First-principles data

Formula  Space group  System  measured  Method  Remark  Result
Sc5Zr3N8  R-3m, #166  -  -  GGA-PBEsol  -  density ρ 5.57 g/cc; formation energy with respect to competing phases 3 meV atom⁻¹; total DOS at the Fermi energy 0.21 per eV per atom
AgPd3S4  Pm-3n, #223  -  -  r²SCAN  the magnetic order is undecided  largest local moment 0.05 Bohr magnetons; saturation magnetization 0.03 T; magnitude of the spin polarisation P at the Fermi energy 21 %; energy of the lowest non-ferromagnetic order relative to the ferromagnetic state 2 meV per magnetic atom
YTa2N4  Cmcm, #63  compare: mixture  -  RPBE against the same mixture relaxed again  -  RPBE energy relative to the mixture of competing phases -56 meV atom⁻¹
Nb4SnC3  P63/mmc, #194  -  -  r²SCAN  -  heat of formation -0.58 eV atom⁻¹
SrCoRuO5  P21/c, #14  (010) surface plane  -  r²SCAN  -  surface formation energy 0.57 J/m^2
Sb3Te2  P-3m1, #164  -  -  GGA-PBEsol  -  net magnetic moment μ 0.00 μ_B/atom
ZnSe  Fm-3m, #225  -  ZnSe (F-43m): volume 22.55 Å³/atom (diffraction)  r2SCAN+rVV10  -  volume 18.5 Å^3/atom
Na3GdI2Br4  C2, #5  -  -  r²SCAN  -  G 7 GPa; Young's modulus 17 GPa
Hg3ZnS4  I-42m, #121  (102) surface plane  -  r2SCAN+rVV10  perhaps lowered by a distortion  surface formation energy 0.42 J/m^2
Pt31MoS32  Imm2, #44  -  -  r²SCAN  -  bulk modulus B 140 GPa
UAl2Ge  P4/mmm, #123  -  -  r²SCAN  -  bulk modulus B 91 GPa
SrLaFeSnO6  Pc  -  -  HSE  -  calculated band-gap energy 3.80 eV
CsTeF5  Pnma  (210) surface  -  r2SCAN+rVV10  -  valence band maximum below the vacuum level 7.45 eV
PuAl4  Imma, #74  -  -  r²SCAN  -  net magnetic moment μ 0.00 μ_B/atom
BaNpO4  Pbcm  (102) surface  -  r²SCAN  -  surface formation energy 0.74 J/m^2
TbCoC2  Amm2, #38  (100) surface plane, spin polarisation off  -  r²SCAN  -  surface formation energy 1.96 J/m^2
Fe2Co2Al7  R-3m, #166  -  -  r²SCAN  -  heat of formation -0.12 eV atom⁻¹
tetragonal LiLuF4  -  -  band gap 10.4 eV (scheelite, single crystal)  HSE  -  calculated band-gap energy 10.07 eV
CdRu15C64O64  C2/m, #12  -  -  r2SCAN+rVV10  -  heat of formation -0.67 eV atom⁻¹
BSe  R-3m, #166  -  -  the study of doping limits (r2SCAN+rVV10, against HSE06's band edges)  -  n-type Fermi-level limit below EC 0.10 eV
Zn5Te4S  Imm2, #44  -  -  HSE  -  calculated minimum direct band gap 2.00 eV; calculated Eg^SOC 1.80 eV
Mn3(SeO3)4  P-1, #2  -  -  r2SCAN+U+rVV10  -  volume 13.9 Å^3/atom
In2TeSe  P-3m1, #164  (0001) surface plane, slab: large  -  the study of adsorption in HSE06 (starting from r2SCAN+rVV10's structures)  -  adsorption energy E_ads of CO calculated with the HSE06 hybrid functional 0.01 eV
Ca2LaSi4  Immm, #71  -  -  r²SCAN  -  density ρ 3.47 g/cc; formation energy with respect to competing phases 3 meV atom⁻¹; energy of cohesion 4.47 eV atom⁻¹; total DOS at the Fermi energy 0.41 per eV per atom